crystal, space group, system, method, remark, result, measured
monoclinic V₂TiZrO₈, "Cm, monoclinic", -, PBE, -, magnetic moment 0.17 μ_B/atom, -
hexagonal VN (vanadium nitride), "P6₃/mmc, hexagonal", started as NiAs type, LDA, -, calculated band-gap energy 0.00 eV, "VN (NaCl type, Fm-3m): band gap 0 eV (a metal, no gap)"
defect chalcopyrite zinc indium telluride, -, +1.6% biaxial strain in the (001) plane, PET-MAD-S 1.6 (machine-learned potential), -, strain energy 2.217 meV/atom; mean in-plane stress (negative in compression) 0.633 GPa, -
hexagonal CoZrP, "P6̄2m, hexagonal", -, SevenNet-l3i5 (machine-learned potential), -, G_Hill 40.08 GPa; modulus of elasticity (Hill average) 111.8 GPa; second-order elastic constant C11 207.0 GPa; second-order elastic constant C12 158.6 GPa; second-order elastic constant C13 146.4 GPa; second-order elastic constant C33 287.0 GPa, -
tetragonal PTO, "P4mm, tetragonal", -, r2SCAN+rVV10, doubtful: it relaxed to a cell whose proportions differ from the given one's by over 8%, calculated band-gap energy 2.04 eV, -
cubic InLuSr₂, "Fm3̄m, cubic", on the lattice of Sr2LaIn, PBE, -, "nearest-neighbor distance averaged over all atoms 3.676 Å; ⟨d_NN⟩ (Lu site, 8-fold coordination) 3.676 Å", -
cubic CsCl (cesium chloride), "Pm3̄m, cubic", -4.5% biaxial strain in the (110) plane, LDA, -, wavenumber of the lowest-lying optical phonon at the Brillouin zone centre (negative if imaginary) 100.4 1/cm; direction-averaged optical dielectric constant 3.294, unstrained CsCl (Pm-3m): electronic permittivity 2.62 (optical frequencies)
monoclinic GeSi₂N₄, "Pm, monoclinic", "+3% biaxial strain in the (001) plane, other dimensions held", PBE, -, nearest-neighbor distance averaged over all atoms 1.785 Å; minimum first-shell distance around Si 1.754 Å; maximum first-shell bond length around silicon 1.819 Å, -
wurtzite indium phosphide, -, -, AM05, -, wavenumber of the lowest-lying optical phonon at the Brillouin zone centre (negative if imaginary) 52.12 1/cm, -
orthorhombic Zn₂MgO₃, "Cmc2₁, orthorhombic", Cmc21 order with 33% unlike pairs, PBE0@PBE, -, "calculated direct gap E_g,dir 3.814 eV", "Zn2MgO3 (alloy, P63mc): band gap 3.99 eV (film, optical transmission)"
trigonal NbSi₂C₃, "P3m1, trigonal", -, r2SCAN, -, average volume per atom 11.7 Å^3/atom, -
monoclinic TaNb₂VO₈, "P2/m, monoclinic", "-1.5% biaxial strain in the (100) plane, other dimensions held", PBE, doubtful, magnetic moment 0.20 μ_B/atom, -
monoclinic BaSrTi₂O₆ (BST50), "Cm, monoclinic", -, r2SCAN, doubtful, directional harmonic mean hole mass ⟨1/m_h*⟩⁻¹ 1.219 m_0, -
tetragonal NbYO₂S₂, "P4̄m2, tetragonal", -, PBE, -, wavenumber of the lowest-lying optical phonon at the Brillouin zone centre (negative if imaginary) -171.8 1/cm, -
orthorhombic TaBiPb₂O₆, "Pmm2, orthorhombic", at 1.5 GPa, HSE06@PBE, -, calculated band-gap energy 2.20 eV, -
trigonal Pt₂SnTe₆, "P3̄m1, trigonal", -, rev-vdW-DF2, -, enthalpy of formation -0.30 eV atom⁻¹, -